{"compound": "AgMgVO4", "space_group": "Pnma", "method": "HSE06", "calculated energy gap [eV]": 3.89}
{"compound": "Ag2TaNbO6", "space_group": "R3, #146", "method": "HSE06", "calculated energy gap [eV]": 3.29}
{"compound": "AgBiP2Se6", "space_group": "P312, #149", "measured": "AgBiP2Se6 (R-3): band gap 1.44 eV (single crystal, optical transmission)", "method": "r²SCAN", "calculated energy gap [eV]": 1.51}
{"compound": "Si2As2O7", "space_group": "C2", "method": "G0W0 with spin-orbit coupling", "calculated energy gap [eV]": 7.64}
{"compound": "Lu6WO12", "space_group": "R-3, #148", "method": "HSE06", "calculated energy gap [eV]": 4.50}
{"compound": "Zr5Ti2N6H2", "space_group": "R-3m, #166", "method": "r²SCAN", "calculated energy gap [eV]": 0.00}
{"compound": "PbBi2Te2Se2", "space_group": "R-3m, #166", "method": "HSE06+D3", "calculated energy gap [eV]": 0.44}
{"compound": "LaCr3O6", "space_group": "C2/m, #12", "method": "r2SCAN+U", "calculated energy gap [eV]": 3.19}